{"compound": "Cs2NaIrCl6", "space_group": "Fm-3m", "system": "-0.8% uniaxial strain along [110]", "method": "r2SCAN meta-GGA", "cell volume per atom [Å³/atom]": 27}
{"compound": "tetragonal Bi2Na2O2SSe", "space_group": "P4mm, #99", "system": "uniaxially strained by -1.5% along [001]", "method": "BLYP", "cell volume per atom [Å³/atom]": 21}
{"compound": "trigonal HfMoN2", "space_group": "P312, #149", "method": "PET-OMat-S (machine-learned potential)", "cell volume per atom [Å³/atom]": 11}
{"compound": "rhombohedral ordered SrSe0.5Te0.5", "space_group": "R-3m, #166", "method": "PET-OMAD-S (machine-learned potential)", "cell volume per atom [Å³/atom]": 33}
{"compound": "monoclinic CIn3N3Si", "space_group": "Pm, #6", "method": "SCAN+rVV10", "cell volume per atom [Å³/atom]": 14}
{"compound": "monoclinic F8SrY2", "space_group": "C2/m, #12", "method": "PET-MAD-S 1.6+D3(BJ) (machine-learned potential)", "cell volume per atom [Å³/atom]": 13}
{"compound": "rhombohedral Ca3O5Si", "space_group": "R3m, #160", "system": "(10-10)-plane biaxial strain: -1.2%", "method": "DFT (PBEsol)", "cell volume per atom [Å³/atom]": 13, "experiment": "unstrained Ca3O5Si (R3m): volume = 13.10 Å³/atom (diffraction)"}
{"compound": "rhombohedral As4Ga3In2N", "space_group": "R3m, #160", "system": "(0001)-plane biaxial strain: +1%", "method": "HSE06 hybrid DFT", "cell volume per atom [Å³/atom]": 23}
{"compound": "rhombohedral ordered Cd0.2Zn0.8Te", "space_group": "R3m, #160", "method": "Stillinger-Weber (force field)", "cell volume per atom [Å³/atom]": 29}
{"compound": "Sr4Pd4Sb3As", "space_group": "Imm2", "method": "r2SCAN+rVV10", "cell volume per atom [Å³/atom]": 26}
{"compound": "Cd5In2S8", "space_group": "I-4m2", "method": "PET-OMAD-S (machine-learned potential)", "cell volume per atom [Å³/atom]": 25}
{"compound": "Pt2Ni2GeSi", "space_group": "P4mm", "method": "HSE06 hybrid DFT", "cell volume per atom [Å³/atom]": 13}
{"compound": "hexagonal Cu2SbTe", "space_group": "P-6m2, #187", "method": "HSE06 hybrid DFT", "cell volume per atom [Å³/atom]": 20}
{"compound": "hexagonal PPdSr", "space_group": "P63/mmc, #194", "method": "DFT (PBEsol)", "cell volume per atom [Å³/atom]": 21}
{"compound": "orthorhombic Mg2O3Zn", "space_group": "Immm, #71", "method": "DFT (PBEsol)", "cell volume per atom [Å³/atom]": 9}
{"compound": "tetragonal PtY2Zn", "space_group": "P4/mmm, #123", "method": "MACE-MPA-0 (machine-learned potential)", "cell volume per atom [Å³/atom]": 22}
{"compound": "orthorhombic CN4Si2", "space_group": "Aea2, #41", "system": "uniaxially strained by +2.4% along [100]", "method": "HISS", "cell volume per atom [Å³/atom]": 13}
{"compound": "cubic F6GaLiRb2", "space_group": "Fm-3m, #225", "method": "r2SCAN meta-GGA", "cell volume per atom [Å³/atom]": 14, "experiment": "F6GaLiRb2 (R-3m): volume = 14.17 Å³/atom (diffraction)"}
{"compound": "tetragonal BeHg3S4", "space_group": "I-42m, #121", "system": "(001)-plane biaxial strain: +1%", "method": "HISS", "cell volume per atom [Å³/atom]": 22}
{"compound": "hexagonal AlB8Nb2Ta", "space_group": "P6/mmm, #191", "method": "AM05", "cell volume per atom [Å³/atom]": 9}
{"compound": "trigonal HfO6WZr", "space_group": "P312, #149", "method": "r2SCAN meta-GGA", "cell volume per atom [Å³/atom]": 12}
{"compound": "tetragonal Ag2S2Sr", "space_group": "I41/amd, #141", "method": "HSE06 hybrid DFT", "cell volume per atom [Å³/atom]": 24}
{"compound": "monoclinic Cd3SSeTe", "space_group": "Cm, #8", "method": "HISS", "cell volume per atom [Å³/atom]": 29}
{"compound": "rhombohedral AuBiS2", "space_group": "R-3m, #166", "system": "(0001)-plane biaxial strain: +1.5%", "method": "DFT-LDA", "cell volume per atom [Å³/atom]": 28}
{"compound": "tetragonal ordered CdS0.4Te0.6", "space_group": "I-4m2, #119", "method": "DFT (PBEsol)", "cell volume per atom [Å³/atom]": 30}
{"compound": "Ti3WCo2", "space_group": "P4/mmm", "method": "EAM (force field)", "cell volume per atom [Å³/atom]": 15}
{"compound": "orthorhombic ordered Sc0.8In0.2N", "space_group": "Immm, #71", "method": "PET-OMAD-S (machine-learned potential)", "cell volume per atom [Å³/atom]": 11}
{"compound": "cubic AlSb", "system": "(001)-plane biaxial strain: -3.6%", "method": "rSCAN", "cell volume per atom [Å³/atom]": 28, "experiment": "unstrained AlSb (F-43m): volume = 28.86 Å³/atom (diffraction)"}
{"compound": "Hf2PdCu2", "space_group": "I4/mmm", "method": "SevenNet-l3i5 (machine-learned potential)", "cell volume per atom [Å³/atom]": 16}
{"compound": "Lu3FeSb", "space_group": "Pm-3m", "method": "r2SCAN meta-GGA", "cell volume per atom [Å³/atom]": 25}
{"compound": "tetragonal NaO4PPt", "space_group": "I4/mcm, #140", "method": "WC", "cell volume per atom [Å³/atom]": 14}
{"compound": "CaMgRh2N2", "space_group": "Fmmm", "method": "AM05", "cell volume per atom [Å³/atom]": 14}